half-Heusler CuMgSn, aluminum on the magnesium site, 1 out of 8 by LAK => DOS within ~0.4 eV of E_F 0.298 states/eV per atom
HfSi8Ta2Ti (space group Pm), neutral tantalum antisite on the silicon site (site 3 of 8), 24-atom simulation cell by DFT (r2SCAN) => DOS within ~0.4 eV of E_F 0.401 states/eV per atom
AsFeOsSb3 (space group Pm), phosphorus on the antimony site (next to 2 Fe, 1 Os and 3 Sb), dopant: P, 16.7% by DFT-PBEsol => DOS within ~0.4 eV of E_F 0.442 states/eV per atom
As2Be3La2P2 (space group Amm2) by AM05 => DOS within ~0.4 eV of E_F 0.216 states/eV per atom
Ca2CdGe (space group Fmmm) by DFT (r2SCAN) => DOS within ~0.4 eV of E_F 0.345 states/eV per atom
NNbTa (space group P31m), neutral hydrogen interstitial defect, 27-atom simulation cell by DFT-PBE => DOS within ~0.4 eV of E_F 0.418 states/eV per atom
cubic perovskite BaMoO3 (space group Pm-3m), neutral Ba vacancy, 40-atom cell by DFT (r2SCAN) => DOS within ~0.4 eV of E_F 0.369 states/eV per atom
IrO2 (space group P42/mnm) by WC => DOS within ~0.4 eV of E_F 0.491 states/eV per atom
Cu2Sb2Sr (space group Cmme), manganese on the copper site (4-fold site), 1 out of 12 by DFT-PBEsol => DOS within ~0.4 eV of E_F 0.265 states/eV per atom, spin polarization P close to the Fermi level 9.77 %, net spin magnetic moment per cell 3.632 μ_B, maximum spin magnetic moment on a single atom 3.436 μ_B
Mo2Re2S3Se2Te3 (space group Cm) by rev-vdW-DF2 => DOS within ~0.4 eV of E_F 0.415 states/eV per atom
C4GeSi4Sn (space group Cm) by GFN1-xTB (tight binding) => DOS within ~0.4 eV of E_F 0.094 states/eV per atom
rock-salt NbC (space group Fm-3m), Ta substituting for Nb, 1 in 16 by rev-vdW-DF2 => DOS within ~0.4 eV of E_F 0.365 states/eV per atom
Re3MoO12 (space group P4/mmm), neutral Mo-on-Re antisite (site 2 of 2), 32-atom cell by DFT (r2SCAN) => DOS within ~0.4 eV of E_F 0.185 states/eV per atom
Ti2P (space group P31m), S substituting for P (site 2 of 2), 1 in 9 by DFT-PBEsol (remark: doubtful) => DOS within ~0.4 eV of E_F 0.791 states/eV per atom
CeCo2Si2 (space group I4/mmm) by DFT-PBE => DOS within ~0.4 eV of E_F 1.226 states/eV per atom
BiFIn2 (space group P4/nmm) by PBE+D3 => DOS within ~0.4 eV of E_F 0.291 states/eV per atom
Ge3Si2C (space group Cm), Bi substituting for Ge (next to 1 C), 1 in 18 by optB86b-vdW => DOS within ~0.4 eV of E_F 0.139 states/eV per atom
AgCu3Mg2 (space group R-3m), neutral magnesium vacancy, 24-atom simulation cell by DFT (LDA) => DOS within ~0.4 eV of E_F 0.348 states/eV per atom
C5Hf3N3Nb5 (space group Amm2) by DFT-PBEsol => DOS within ~0.4 eV of E_F 0.310 states/eV per atom
Hf2ZrC3 (space group P2/m) by DFT-PBEsol => DOS within ~0.4 eV of E_F 0.147 states/eV per atom
rock-salt HfN (space group Fm-3m), H substituting for N, 1 in 16 by optB88-vdW => DOS within ~0.4 eV of E_F 0.288 states/eV per atom
Ge3SiSn2 (space group P3m1), indium on the tin site (site 2 of 2), dopant: In, 25% by DFT-PBEsol => DOS within ~0.4 eV of E_F 0.179 states/eV per atom
CHfNZr (space group R3m), boron on the carbon site, 1 out of 7 by DFT-PBE => DOS within ~0.4 eV of E_F 0.242 states/eV per atom
C6MoSi2Ti3 (space group C2), neutral carbon vacancy (site 1 of 3), 36-atom simulation cell by DFT-PBEsol => DOS within ~0.4 eV of E_F 0.469 states/eV per atom
PtRu2 (space group Immm), palladium on the ruthenium site, 1 out of 18 by DFT (r2SCAN) => DOS within ~0.4 eV of E_F 0.883 states/eV per atom
Nd2NiO4 (space group I4/mmm) by DFT-PBEsol => DOS within ~0.4 eV of E_F 1.752 states/eV per atom, spin polarization P close to the Fermi level 88.14 %, maximum spin magnetic moment on a single atom 2.674 μ_B [measured: Nd2NiO4 (P42/ncm): ordered moment = 3.2 μB (for Nd, at 1.5 K, by neutron diffraction, on a polycrystal)]
AlGa5N4P2 (space group P3m1) by PW91 => DOS within ~0.4 eV of E_F 0.066 states/eV per atom
GeSiW (space group Amm2), tin on the germanium site (next to 1 Ge, 4 Si and 5 W), dopant: Sn, 25% by DFT-PBE => DOS within ~0.4 eV of E_F 0.220 states/eV per atom
PtSe2 (space group C2/m) by PBE+D3(BJ) => DOS within ~0.4 eV of E_F 0.257 states/eV per atom, polarization-averaged intraband plasma energy 2.888 eV, product of resistivity and electron mean free path, averaged over directions 28.57 10⁻¹⁶ Ω m² [measured: PtSe2 (P-3m1): plasma energy = 1.09 eV (in the basal plane, at 10 K, from infrared reflectivity, on a single crystal)]
As2NaSn2 (space group R-3m) by DFT-PBEsol => DOS within ~0.4 eV of E_F 0.285 states/eV per atom
cubic Laves phase MgZn2, neutral hydrogen interstitial defect, 24-atom simulation cell by DFT-PBE => DOS within ~0.4 eV of E_F 0.286 states/eV per atom
Mg3Ni18Pt2B6 (space group Fmm2), middle pair by DFT-PBEsol (remark: doubtful) => DOS within ~0.4 eV of E_F 0.718 states/eV per atom